First-principles data

Q: What does HSE give for a neutral V_Pt center (8-fold site) in Ca-Pt-In-Ga compound Ca2Pt3InGa4 [No. 115] (30 atoms/cell)?
A: The density of states within about 0.4 eV of the Fermi energy is 0.379 states/eV per atom.

Task: estimate the EV93 result for a Ge_P center (site 4 of 4) in In2GaBP4 [No. 6] (1/16 substitution).
Answer: calculated largest spacing between adjacent energy levels near the Fermi level 0.548 eV and calculated E_gap (HOMO-LUMO) 0.000 eV

Q: What does r²SCAN give for a neutral V_Zr center (site 1 of 2) in zirconium molybdenum ruthenium silicide (Zr3MoRu2Si3) [No. 8] (27 atoms/cell)?
A: The mean radial shift ⟨Δr⟩ of the defect's first neighbours (negative if inward) is -0.054 angstrom and the maximum atomic displacement in the host lattice is 0.183 angstrom.

Task: estimate the GGA-PBEsol result for a neutral Ba vacancy (4-fold site) in Ba3Ga2 [P4/mbm] (30-atom cell).
Answer: density of states within about 0.4 eV of the Fermi energy 1.176 states/eV per atom

Q: What does HSE03 give for the (100) surface of Ga3Al2As5 [I-4m2] (4.0 Å film)?
A: The calculated direct band gap is 2.331 eV.
When Al0.40Ga0.60As (alloy, F-43m) is measured, the band gap is 1.92 eV (film, 296 K, band-edge photoluminescence peak energy, composition by AES).

Task: estimate the HSE result for a neutral As vacancy in a sheet of SiAsS (36-atom cell, from the pure elements).
Answer: defect formation enthalpy ΔH_f 2.09 eV

Task: estimate the r²SCAN result for the (11-20) facet of GaAl3PSb3 [No. 160] (4.2 Å thick).
Answer: ⟨d_NN⟩ 2.493 angstrom, slab thickness between the outermost nuclei 2.869 angstrom and smallest interatomic separation 2.287 angstrom

Task: estimate the SCAN+rVV10 result for the (001) facet of IrAsTe [No. 14] (12.4 Å thick).
Answer: IP 4.94 eV

Q: What does GGA-PBEsol give for a neutral Al_Ni center in Nb-Mo-Ni-Al compound NbMoNi2Al4 [No. 115] (32-atom simulation cell, with respect to the elemental phases)?
A: The defect formation enthalpy ΔH_f is -0.64 eV.

Task: estimate the HSE result for the (010) surface of MnP-type IrSi [Pnma] (9.7 Å film).
Answer: workfunction 4.91 eV
Measurements on IrSi (Pnma) find a work function of 5.08 eV (photoemission in UHV).

Q: What does HSE give for the (110) facet of SnSTe [No. 74] (8.3 Å thick)?
A: The calculated direct band gap is 0.958 eV.

Task: estimate the HISS result for the (100) facet of niobium ruthenium silicide (Nb2RuSi2) [No. 127] (12.1 Å thick).
Answer: workfunction 4.56 eV

Task: estimate the PET-MAD-S 1.6 (machine-learned potential) result for the (100) facet of Hf-Ru-Rh compound Hf4RuRh3 [No. 139] (11.3 Å thick).
Answer: specific surface energy 1.84 J/m²

Q: What does r²SCAN+rVV10 give for a two-dimensional (2D) nanosheet of HfZrSSe3 [No. 8] (1-layer slab) (remark: doubtful: it includes the strain energy of another functional's geometry)?
A: The enthalpy of formation is -1.57 eV/atom.

Task: estimate the LDA result for the (100) surface of ZrIr2In [I4/mmm] (8.6 Å film).
Answer: workfunction 4.45 eV

Task: estimate the r²SCAN result for the (100) facet of palladium gold telluride (Pd5Au2Te) [No. 139] (8.1 Å thick).
Answer: workfunction 4.94 eV

Q: What does GGA-PBEsol give for hafnium aluminum boride (Hf2AlB6) [No. 191]?
A: The lowest zone-centre optic mode frequency (negative when imaginary) is 186.2 1/cm.

Q: What does r²SCAN give for a Ti_Mn center in Heusler MnCu2In (1/8 substitution)?
A: The density of states within about 0.4 eV of the Fermi energy is 0.376 states/eV per atom, the degree of spin polarisation around E_F is -3.22 % and the max. atomic spin moment m_s is 4.106 μ_B.

Task: estimate the HSE result for scandium indium oxide (ScInO3) [No. 146].
Answer: calculated largest spacing between adjacent energy levels near the Fermi level 4.668 eV and calculated E_gap (HOMO-LUMO) 4.668 eV

Q: What does vdW-DF3-opt2 give for a neutral V_Ca center (site 2 of 2) in calcium lanthanum selenide (Ca4LaSe5) [No. 139] (30 atoms/cell)?
A: The density of states within about 0.4 eV of the Fermi energy is 0.093 states/eV per atom.

Q: What does HSE give for Ba3Cr2O8 [R-3m]?
A: The max. atomic spin moment m_s is 1.018 μ_B.

Task: estimate the r²SCAN result for La4Ga2Al [R-3m].
Answer: density of states within about 0.4 eV of the Fermi energy 0.889 states/eV per atom

Task: estimate the HSE result for a neutral As_i center in Sr5Si2As [No. 140] (32-atom simulation cell, with respect to the elemental phases) (remark: doubtful: it includes the strain energy of another functional's geometry).
Answer: defect formation enthalpy ΔH_f -0.98 eV

Task: estimate the TASK result for RbLiH2Cl4 [I222] (remark: doubtful).
Answer: effective mass of electrons 2.53 m_0

Task: estimate the GW (G0W0@r²SCAN) result for MoO3-II [P21/m].
Answer: calculated largest spacing between adjacent energy levels near the Fermi level 3.512 eV and calculated E_gap (HOMO-LUMO) 3.512 eV
As measured, MoO3 (Pnma) has a band gap of 2.9 eV (crystalline).

Q: What does r²SCAN give for yttrium scandium arsenide (Y5Sc3As8) [No. 166]?
A: The atomic volume is 23.2 Å³/atom.

Task: estimate the GGA-PBEsol result for a thin film exposing the (100) face of CeCoGeH (approximately 10 Å thick, with Sm on the outermost Ce sites).
Answer: workfunction 3.30 eV

Task: estimate the GGA-PBEsol result for the (001) facet of Sr-Pt-In compound SrPtIn [No. 198] (14.0 Å thick).
Answer: specific surface energy 0.82 J/m²

Task: estimate the GGA-PBEsol result for CsNbP2O8 [No. 12].
Answer: a 8.811 angstrom, cell length b 5.259 angstrom and c-axis length 8.808 angstrom

Q: What does GGA-PBEsol give for MoGe5N8 [No. 51] (closely spaced impurity pair) (remark: doubtful: the moment doesn't fit the electron count, so bands are partly filled on this k-mesh)?
A: The total magnetization of the cell is 1.333 μ_B and the max. atomic spin moment m_s is 0.383 μ_B.

Task: estimate the BEEF-vdW result for an Au_Pd center in Pd-In compound Pd3In7 [No. 229] (1/12 substitution) (remark: doubtful).
Answer: density of states within about 0.4 eV of the Fermi energy 0.227 states/eV per atom

Task: estimate the GGA-PBEsol result for the Ta-Co-Ni-Al compound Ta2CoNi5Al4 [No. 139].
Answer: density of states within about 0.4 eV of the Fermi energy 0.688 states/eV per atom, Hill shear modulus 78.58 GPa, isotropic Young's modulus in the Voigt–Reuss–Hill (VRH) scheme 207.8 GPa, largest normal-mode wavenumber at the simulation cell's Brillouin-zone center 385.7 1/cm, excess enthalpy over a mechanical mixture of P4/mmm TaCo3Al2 and P4/mmm TaNi3Al2 7.715 meV/atom and isotropic Poisson ratio (VRH) 0.323